First-principles data

[GGA-PBEsol] tetragonal Ba2ScSbO6 [P4/mmm]: volume = 14 Å³ per atom
[rSCAN] WO3 [Pm-3m]: volume = 14 Å³ per atom [experiment: WO3 (P21/c): volume 13.24 Å³/atom (diffraction)]
[HSE06@PBE] cubic perovskite calcium zirconium oxide: calculated band gap = 5.3 eV
[HSE06] Sn2GeSe3 [P-3m1], -0.75% biaxial strain in the (0001) plane (remark: doubtful: the step to a band edge, which was taken from another method's bands, may not hold here): calculated band gap = 0.0 eV
[r²SCAN] trigonal PbCdS2 [P3m1], pressurized to 1 GPa (remark: doubtful): hole mass (harmonic mean over directions) = 0.684 m_e
[LDA] tetragonal In2O2Te [I4/mmm], in the unit cell of Bi2O2Te: density of states within about 0.2 eV of the Fermi level = 0.478 states/eV per atom
[HSE06@PBE] monoclinic Al2TaNbO8 [Cm]: calculated smallest direct gap = 5.038 eV
[rigid-ion Morse (force field)] monoclinic CoNi3O4 [P2/m]: volume = 9 Å³ per atom